Q: What does HSE06 give for HgZnSe₂ (space group P-4m2) (at 6 GPa)?
A: The calculated energy gap is 1.13 eV.

Task: estimate the r2SCAN result for MgCdZnO3 (space group P-3m1).
Answer: average volume per atom 10.7 Å³ per atom

Task: estimate the rSCAN result for Zr₂Mo (space group C2/m).
Answer: calculated energy gap 0.00 eV

Q: What does PET-OMat-S (machine-learned potential) give for HfTaNbAu (space group I4/mmm)?
A: The heat of formation is -0.19 eV/atom.

Task: estimate the PET-OMAD-S (machine-learned potential) result for PdSi₂ (space group Fm-3m).
Answer: lowest optical-branch frequency at the BZ center (negative for an imaginary mode) 252.9 1/cm

Q: What does r2SCAN give for K₂AuCuS₂ (space group C2/m) (on the lattice of K2AuCuSe2)?
A: The calculated energy gap is 1.64 eV.

Q: What does PET-OMat-S (machine-learned potential) give for Ti₆ZnSi (space group P-6m2)?
A: The lowest optical-branch frequency at the BZ center (negative for an imaginary mode) is 100.7 1/cm.

Task: estimate the HSE12s result for Ni₂CuIn₃ (space group P-3m1).
Answer: elastic tensor component C33 187.8 GPa, elastic tensor component C44 41.04 GPa, Hill-averaged Poisson ratio 0.332, longitudinal wave speed c_L in a polycrystal 4.334 km s⁻¹, isotropic aggregate V_S 2.174 km s⁻¹ and Debye temperature from elastic wave velocities 290.7 K

Task: estimate the AM05 result for Na2SeO4 (space group I-42m).
Answer: orientationally averaged electronic relative permittivity ε_r,∞ 2.120, static refractive index n(0) averaged over directions 1.456 and Δn (n_e − n_o) 0.004
When Na2SeO4 (Fddd) is measured, the refractive index is 1.534 (powder, at 589 nm, greatest principal value, grain immersion).

Q: What does HSE06 give for L12 TiAl₃ (+1% uniaxial strain along [110], other dimensions held)?
A: The calculated energy gap is 0.00 eV.
In the lab, unstrained TiAl3 (phase not stated) shows a band gap of 0 eV (metallic, no gap).

Task: estimate the HSE06 result for Ga₂S₂Se (space group Cc).
Answer: average volume per atom 23.6 Å³ per atom

Q: What does HSE06 give for Cu2PS4 (space group I-42m)?
A: The near-Fermi-level density of states (DOS, window half-width ≈ 0.2 eV) is 0.738 states/eV per atom.

Q: What does PBEsol give for FrYSe₂ (space group R-3m)?
A: The low-frequency dielectric constant is 13.6.

Task: estimate the BEEF-vdW result for BaCaNb2B8 (space group Immm).
Answer: average volume per atom 11.3 Å³ per atom

Q: What does PBEsol give for Ti₃SnN₂ (space group P6₃/mmc)?
A: The heat of formation is -1.45 eV/atom.

Q: What does PBEsol give for Ta₂AlC MAX phase (space group P6₃/mmc) (-3% biaxial strain in the (11-20) plane, other dimensions held)?
A: The near-Fermi-level density of states (DOS, window half-width ≈ 0.2 eV) is 0.303 states/eV per atom, the ΔE vs. the undeformed cell is 41.68 meV/atom and the average in-plane stress (tensile positive) is -16.71 GPa.

Q: What does PBEsol give for Ba2HfOS3 (space group Immm)?
A: The heat of formation is -2.37 eV/atom.

Task: estimate the r2SCAN result for MgScNO (space group Pmma).
Answer: average volume per atom 12.4 Å³ per atom

Q: What does HSE06 give for MgAsO₃ (space group R-3)?
A: The calculated energy gap is 3.19 eV.

Task: estimate the PBEsol result for GaB₂N₂P (space group I-4m2).
Answer: isotropic aggregate V_S 6.143 km s⁻¹ and Debye temperature from elastic wave velocities 951.4 K

Q: What does PBEsol give for RbPtO₆I (space group P312) (+0.8% biaxial strain in the (11-20) plane)?
A: The average volume per atom is 16.7 Å³ per atom.

Task: estimate the Stillinger-Weber (force field) result for Zn3SeTe2 (space group Pmm2).
Answer: lowest optical-branch frequency at the BZ center (negative for an imaginary mode) 48.09 1/cm

Q: What does HSE06+D3 give for Cl (space group P21/c) (at 4.5 GPa) (remark: without LO-TO splitting)?
A: The highest phonon wavenumber at q = 0 (without LO–TO splitting) is 541 1/cm.
When Cl (Cmce) at ambient pressure is measured, the highest zone-centre phonon is 540 cm⁻¹ (15 K, Raman spectroscopy).

Task: estimate the HSE06 result for Ca₂Pd₂Zn (space group C2/m).
Answer: average volume per atom 21.8 Å³ per atom